Simulation summary

We ran PET-MAD-S 1.6 (machine-learned potential) on LiNbO3-type ZnGeO3 (R3c) (-2% biaxial strain in the (0001) plane) and found that its volume is 9.3 A^3/atom.
When AlB4N5 (R3m) is calculated with GFN1-xTB (tight binding), the volume is 6.9 A^3/atom.
We ran WC on fcc Cu and found that its volume is 11.2 A^3/atom. When Cu (Fm-3m) is measured, the volume is 11.60 Å³/atom (diffraction).
We ran PBE+D3(BJ) on Li2Mg2CO (R3m) (at 6 GPa) and found that its volume is 10.3 A^3/atom.
When HfO2 (P42/nmc) (+2% biaxial strain in the (001) plane) is calculated with PET-OMat-S (machine-learned potential), the volume is 11.6 A^3/atom. Measurements on unstrained HfO2 (P21/c) find a volume of 11.53 Å³/atom (diffraction).
We ran PET-MAD-S 1.6+D3(BJ) (machine-learned potential) on CuYTe$_{2}$ (P3m1) ((10-10) in-plane biaxial strain of +1.2%) and found that its volume is 27.9 A^3/atom.
When Ir$_{2}$Hf (Fd-3m) is calculated with LDA, the volume is 16.0 A^3/atom.
We ran PET-OMat-S (machine-learned potential) on Co4SiGe3 (R3) (+1% biaxial strain in the (0001) plane) and found that its volume is 12.2 A^3/atom.
When AuTe2Cl (Cmcm) (at 2 GPa) is calculated with r2SCAN, the volume is 26.1 A^3/atom. In experiments on AuTe2Cl (Cmcm) at ambient pressure, the volume is 26.16 Å³/atom (diffraction).
When Cu$_{3}$Ba$_{2}$ScO$_{7}$ (Pmmm) (8 GPa) is calculated with r2SCAN, the volume is 12.0 A^3/atom.
We ran rSCAN on TaTi (Cmmm) ((001) in-plane biaxial strain of +3%) and found that its volume is 17.8 A^3/atom.
When alpha-GaAgO$_{2}$ is calculated with PBEsol, the volume is 11.9 A^3/atom. Experimentally, GaAgO2 (Pna21) has a volume of 13.59 Å³/atom (293 K, diffraction).
We ran PBEsol on perovskite SrTaNO2 (I4/mcm) (-2.4% biaxial strain in the (001) plane) and found that its volume is 12.4 A^3/atom.
We ran PET-OMAD-S (machine-learned potential) on CuRbTe (P4/nmm) ((001) in-plane biaxial strain of +0.5%) and found that its volume is 28.4 A^3/atom.
When La$_{3}$BePS$_{4}$ (P-43m) ((001) in-plane biaxial strain of +2%) is calculated with PBEsol, the volume is 25.3 A^3/atom.
When YHF (F-43m) is calculated with r2SCAN, the volume is 13.1 A^3/atom.